Simulation summary

When tetragonal ordered PbS0.2Te0.8 (#139) is calculated with PET-MAD-S 1.6 (machine-learned potential), the E_f is -0.53 eV per atom. Experiment gives unstrained ZnO (P63mc) a Young's modulus of 123 GPa. Experiment gives unstrained ZnO (zincite, P63mc) a shear modulus of 44.2 GPa (polycrystal, 298 K, 99% dense, ultrasonic interferometry). When cubic ZnO (#225) (in the NiO lattice) is calculated with GGA-PBEsol, the G_Hill is 95.10 GPa, the Young's modulus E in the Hill approximation is 258.5 GPa, the C11 is 470.7 GPa, the C12 is 223.8 GPa and the C44 is 79.81 GPa. We ran GGA-PBEsol on rhombohedral PbHgSeTe (#160) and found that its C13 is 40.26 GPa, its C33 is 66.55 GPa, its C44 is 13.10 GPa, its Poisson's ratio νH in the Hill approximation is 0.394, its vL (polycrystal) is 2.681 km/s and its transverse acoustic velocity vT in polycrystalline form is 1.121 km/s. We ran GGA-PBEsol on monoclinic NbMo3N4 (#12) and found that its E_f is -0.79 eV per atom. We ran GGA-PBE on tetragonal HfWO5 (#107) (under 6 GPa) and found that its unit-cell edge length a is 5.298 angstrom, its lattice constant c is 9.322 angstrom, its mass density is 5.614 g/cm3 and its average nearest-neighbor distance is 1.856 angstrom. We ran SevenNet-l3i5 (machine-learned potential) on orthorhombic Ba3MgSi8 (#65) and found that its E_f is -0.20 eV per atom. When tetragonal KLaBi (#139) is calculated with PBE+D4, the DOS within ~0.2 eV of EF is 0.645 states/eV per atom. When tetragonal KLaRuO4 (#107) (+3% equibiaxial strain in (001)) is calculated with SevenNet-0 (machine-learned potential), the cell volume per atom is 14.7 Å3/atom. When beta-GaAlO3 (uniaxial [010] strain of -1.5%) is calculated with GGA-PBEsol, the electron effective mass m* is 0.30 m0. When monoclinic CoCdSb2S2 (#6) (-2% equibiaxial strain in (001)) is calculated with PET-OMat-S (machine-learned potential), the energy relative to the unstrained structure is 7.057 meV atom⁻¹ and the average in-plane stress (tensile positive) is -2.651 GPa. We ran GGA-PBEsol on kappa-Co3AlC (#221) (sheared by +3% between the [110] and [001] axes) and found that its energy relative to the unstrained structure is 2.761 meV atom⁻¹ and its shear component of the stress tensor is 2.951 GPa. We ran GGA-PBEsol on tetragonal SnSrTi2O6 (#123) (remark: without LO-TO splitting) and found that its highest Γ-point phonon frequency is 793 cm⁻¹. Measurements on Si3N4 (amorphous) find an electron mass of 0.5 m_e (film, approximate value). When beta-Si3N4 (#176) (+3% equibiaxial strain in (11-20)) is calculated with DFT-LDA, the electron effective mass m* is 0.49 m0. We ran PBE+D3(BJ) on monoclinic NbPtS4 (#12) and found that its mass density is 6.122 g/cm3, its average nearest-neighbor distance is 2.425 angstrom, its unit-cell edge length a is 12.39 angstrom, its b-axis lattice constant is 3.479 angstrom, its lattice constant c is 5.959 angstrom and its conventional-cell β is 118.5 deg. We ran r²SCAN on monoclinic RbLiFeO2 (#12) and found that its maximum spin magnetic moment on a single atom is 3.520 μ_B. We ran GGA-PBE on rhombohedral LiNbS3 (#161) and found that its calculated electronic band gap is 0.83 eV. When tetragonal ordered LiCl0.8Br0.2 (#139) (under 12 GPa) is calculated with r2SCAN+rVV10, the mh* (harmonic average over directions) is 0.792 m0. When rhombohedral SrFe2HfO6 (#146) (+3% equibiaxial strain in (0001)) is calculated with r2SCANh, the magnetic moment per atom is 0.00 μB/atom. We ran GGA-PBEsol on monoclinic Sc5InAlN7 (#8) (-2.4% equibiaxial strain in (001)) and found that its calculated electronic band gap is 0.58 eV. We ran GGA-PBE on rhombohedral NaSbF4 (#166) and found that its lowest optical-branch frequency at the BZ center (negative for an imaginary mode) is -126.1 cm⁻¹ and its one-third of the trace of the high-frequency dielectric tensor is 2.921. When CoSe (P63/mmc) (at 2 GPa) is calculated with LAK, the DOS within ~0.2 eV of EF is 0.595 states/eV per atom and the average Fermi velocity is 3.410 10⁵ m/s. When cubic FePtPd2 (#225) (under 8 GPa) is calculated with GGA-PBE, the magnetic moment per atom is 0.97 μB/atom. We ran MACE-MPA-0 (machine-learned potential) on tetragonal ordered In0.125Ga0.625Sc0.25N (#111) and found that its G_Hill is 59.66 GPa, its Young's modulus E in the Hill approximation is 154.9 GPa, its C11 is 179.8 GPa, its C12 is 101.9 GPa, its C13 is 102.5 GPa and its C33 is 176.9 GPa. We ran EAM (force field) on rhombohedral Co2Au3 (#166) and found that its C44 is 40.05 GPa, its Poisson's ratio νH in the Hill approximation is 0.385, its vL (polycrystal) is 3.834 km/s, its transverse acoustic velocity vT in polycrystalline form is 1.659 km/s and its Debye temperature ΘD from the average sound velocity is 227.5 K. We ran GGA-PBEsol on tetragonal GeSb2S4 (#119) and found that its cell volume per atom is 22.5 Å3/atom. We ran HSE on monoclinic Tl2BiSbS4 (#12) (sheared by +1.5% between the [100] and [010] axes) and found that its calculated minimum direct energy gap is 0.412 eV. When NiSe (P63/mmc) is measured, the volume is 15.51 Å³/atom (diffraction). We ran rev-vdW-DF2 on hexagonal NiSe (P63/mmc) and found that its cell volume per atom is 15.3 Å3/atom. We ran HSE03 on trigonal Ge2As2Te5 (#164) (+2.4% equibiaxial strain in (0001)) (remark: doubtful: the step to a band edge, which was taken from another method's bands, may not hold here) and found that its calculated minimum direct energy gap is 0.530 eV. When Zr2Nb3C2N3 (I4mm) is calculated with GGA-PBE, the E_f is -1.07 eV per atom. Experiment gives KNbO3 (orthorhombic perovskite, Amm2) a formation enthalpy of -1336 kJ/mol (powder, 298 K, oxide melt solution calorimetry with thermochemical cycle). When cubic perovskite KNbO3 is calculated with GGA-PBEsol, the E_f is -2.59 eV per atom. When a freestanding sheet of GeSSe is calculated with GGA-PBEsol (remark: doubtful), the EA is 5.54 eV. We ran DFT-LDA on tetragonal TlInTe2 (#140) and found that its lowest optical-branch frequency at the BZ center (negative for an imaginary mode) is 19.38 cm⁻¹.